Computed values

We ran r2SCAN on CoFe5MnV in C2/m, monoclinic and found that its mean atomic volume is 11.9 Å³/atom. We ran r2SCAN on InBaO in Pmmm, orthorhombic and found that its mean atomic volume is 23.4 Å³/atom. When tetragonal spinel zinc orthotitanate is calculated with B3LYP, the mean atomic volume is 11.1 Å³/atom. In experiments on it, the volume is 10.81 Å³/atom (diffraction). When alpha-SnS in Pnma is calculated with r2SCAN, the mean atomic volume is 25.5 Å³/atom. In experiments on SnS (Pnma), the volume is 24.31 Å³/atom (diffraction). When Hg2AsO3 in P-31m, trigonal is calculated with r2SCAN+rVV10, the mean atomic volume is 22.1 Å³/atom. We ran r2SCAN+U on Y2AlMoO6 in P21/c and found that its mean atomic volume is 11.3 Å³/atom. We ran r2SCANh on TiZr2Zn3N6 in P31m, trigonal and found that its mean atomic volume is 11.7 Å³/atom. We ran r2SCAN on RuNaO3 in Cmcm, orthorhombic and found that its mean atomic volume is 11.0 Å³/atom. We ran r2SCAN on RbGeF3 in Pna21 and found that its mean atomic volume is 19.6 Å³/atom. We ran r2SCAN on SnPo in P2_13, cubic and found that its mean atomic volume is 36.4 Å³/atom. When Be2ZnS3 in Cmc2_1, orthorhombic is calculated with HSE06, the mean atomic volume is 16.0 Å³/atom. When ThYO2N in Ibca, orthorhombic is calculated with r2SCAN, the mean atomic volume is 16.6 Å³/atom. When ordered Sc2Se2.5S0.5 in C2/m, monoclinic is calculated with HSE06, the mean atomic volume is 23.8 Å³/atom. We ran r2SCAN on VP2O7 in P2_1/c, monoclinic and found that its mean atomic volume is 14.7 Å³/atom. Measurements on VP2O7 (P21) find a volume of 12.38 Å³/atom (diffraction). When SnTi6Pb2Sr3O18 in Amm2, orthorhombic is calculated with SCAN, the mean atomic volume is 12.5 Å³/atom. When Lu3LaTe6 in C2/m, monoclinic is calculated with HSE06, the mean atomic volume is 36.0 Å³/atom. We ran r2SCAN+U on NbCo2Bi3O9 in Pc, monoclinic and found that its mean atomic volume is 12.9 Å³/atom. We ran r2SCAN+rVV10 on ScTlSe2 in R-3m, rhombohedral and found that its mean atomic volume is 25.6 Å³/atom. When Ru3NbTa2 in Pmma, orthorhombic is calculated with r2SCAN, the mean atomic volume is 15.7 Å³/atom. We ran r2SCAN on Ru2NbTi in Fm-3m, cubic and found that its mean atomic volume is 15.1 Å³/atom. We ran HSE06 on Si13F42 in Pm, monoclinic and found that its mean atomic volume is 20.3 Å³/atom. We ran PBE0 on Ba2Te7O16 in C2, monoclinic and found that its mean atomic volume is 18.6 Å³/atom. When Cu2Cd Laves phase in P63/mmc is calculated with r2SCAN, the mean atomic volume is 14.3 Å³/atom. When Re2W4C5 in R3m, rhombohedral is calculated with r2SCAN, the mean atomic volume is 10.8 Å³/atom.